compound & symmetry & system & expt. & theory & remark & result \\
\hline
Nb₃B₄ & C2/m & niobium-site titanium (7-fold site), substitution level 1/15 & - & DFT (r2SCAN) & - & DOS near E_F (about ±0.4 eV) 0.278 states/eV per atom \\
YRh₂NiSi₂ & Imma & nickel-site gold, substitution level 1/6 & - & r2SCAN-L & doubtful: it includes the strain energy of another functional's geometry & substitution energy 1.44 eV \\
Ta₃W₄ & I4/mmm & (101) surface plane, film thickness 9.5 Å & - & r2SCAN+SOC & - & E_vac − E_F 4.09 eV \\
TiVCoAl & F4̄3m & - & - & DFT (PBEsol) & - & magnetization M 0.75 μB per atom \\
Lu3Ru2Al & P4/mmm & - & - & DFT (r2SCAN) & - & DOS near E_F (about ±0.4 eV) 0.488 states/eV per atom \\
Nb₂MoZn & P4/mmm & zinc-site copper, x_Cu = 25% & - & DFT (r2SCAN) & - & DOS near E_F (about ±0.4 eV) 0.565 states/eV per atom \\
MgAgAs-type TiPtGe & - & germanium-site rhenium, substitution level 1/8 & - & mBJ & - & total magnetic moment per cell 1 μ_B; largest on-site spin moment 0.552 μ_B \\
Ga2S2Te & R-3m & - & - & r2SCAN+D3(BJ) & - & DOS near E_F (about ±0.2 eV) 0.216 states/eV per atom \\
1T'-TaTe₂ & - & tantalum-site lanthanum (site 2 of 2), x_La = 11.1% & - & MS-B86bl & doubtful: the cells may differ in a second way, such as a distortion that only some of them made, so their differences needn't come from the stated change & DOS near E_F (about ±0.4 eV) 0.459 states/eV per atom \\
cubic BaFeO₃ & - & - & - & PBEsol+DMFT & - & calculated bandgap energy 0.00 eV \\
BiInSe₃ & Pnma & (010) surface plane, film thickness 6.1 Å & BiInSe3 (alloy, R-3m): band gap 0.85 eV (film, optical) & HSE12s & doubtful: the step to a band edge, which was taken from another method's bands, may not hold here & calculated bandgap energy 2.21 eV \\
alpha-V2O5 & Pmmn & (100) surface, 5.3 Å film & bulk V2O5 (Pmmn): band gap 2.06 eV (powder, diffuse reflectance) & HSEsol & - & calculated bandgap energy 3.98 eV \\
Ag₆Zn₆Sn & C2/m & neutral zinc vacancy defect (site 2 of 3), simulation box of 26 atoms & - & DFT (PBEsol) & - & DOS near E_F (about ±0.4 eV) 0.299 states/eV per atom \\
BeLa3AlS7 & P63 & - & - & DD-RSH-CAM & - & calculated maximum gap around the Fermi energy 3.318 eV; calculated highest occupied to lowest unoccupied eigenvalue gap 3.318 eV \\
MgYAlGe₂ & P3m1 & (112̄0) surface plane, film thickness 4.2 Å & - & r2SCAN+SOC & doubtful: it includes the strain energy of another functional's geometry & γ_surf 0.99 J/m² \\
In₂ZrF₆ & C2/m & (010) surface plane, film thickness 11.6 Å & - & HSE12s & - & calculated direct band gap 3.993 eV \\
Na₂TlPS₄ & I4̄2m & (100) surface plane, film thickness 3.5 Å & - & hybrid DFT (HSE06) & - & mean nearest-neighbor separation 2.365 Å; vertical distance between the film's topmost and bottommost nuclei 2.377 Å; shortest interatomic contact 2.055 Å \\
BaZn & Pm-3m & (110) surface, 22.6 Å film & - & DFT (PBEsol) & - & γ_surf 0.54 J/m² \\
CsNa₂Bi & Fm3̄m & (110) surface plane, film thickness 5.7 Å & - & DFT (r2SCAN) & - & VBM depth below vacuum 2.05 eV \\
TiCoAl & I4mm & (100) surface plane, film thickness 8.5 Å & - & DFT (PBEsol) & - & E_vac − E_F 3.97 eV \\
Zr₄Ti₂NbBi & Amm2 & - & - & DFT (PBEsol) & - & longitudinal sound velocity v_l (polycrystalline) 4.275 km s⁻¹; polycrystalline transverse sound velocity 1.808 km s⁻¹; Debye temperature (elastic) 222.5 K \\
Au₅Ag₄In₂ & Pbam & - & - & DFT (r2SCAN) & - & volume per atom 18.7 Å³/atom \\
USi₃ & Pm3̄m & (111) surface plane, film thickness 11.5 Å & - & PET-MAD-S 1.6 (machine-learned potential) & - & γ_surf 1.48 J/m² \\
NaInSi₂O₆ & C2/c & (001) surface plane, film thickness 7.7 Å & - & DFT (PBEsol) & - & conduction band minimum below the vacuum level 4.57 eV \\
MgScZnIn & F4̄3m & (110) surface plane, film thickness 21.6 Å & - & r2SCAN+SOC & doubtful: it includes the strain energy of another functional's geometry & γ_surf 0.91 J/m² \\
ordered Mg₀.₅Hg₀.₅S & Pmc2₁ & (010) surface plane, film thickness 14.0 Å & - & PBEsol+D3 & - & VBM depth below vacuum 6.31 eV \\
2H-YCuO₂ & P6₃/mmc & (112̄0) surface plane, film thickness 3.5 Å & - & r2SCAN+D3(BJ) & - & VBM depth below vacuum 5.02 eV \\
CdHg₂STe₂ & Cmc2₁ & (010) surface plane, film thickness 7.7 Å & - & DFT-LDA & doubtful: it includes the strain energy of another functional's geometry & γ_surf 0.27 J/m² \\
ScHf4In5 & P4/mmm & neutral Hf-on-Sc antisite, 40-atom cell & - & DFT (r2SCAN) & - & DOS near E_F (about ±0.4 eV) 0.610 states/eV per atom \\
CoNi & Pnma & - & - & PET-OMat-S (machine-learned potential) & - & volume per atom 10.8 Å³/atom \\
PbSn₂S₃ & P3̄m1 & (112̄0) surface plane, film thickness 4.1 Å & - & PET-MAD-S 1.6 (machine-learned potential) & - & γ_surf 0.13 J/m² \\
Cs₂PtBi₂ & Cmcm & - & - & DFT-LDA & doubtful: it includes the strain energy of another functional's geometry & formation enthalpy -0.37 eV/atom \\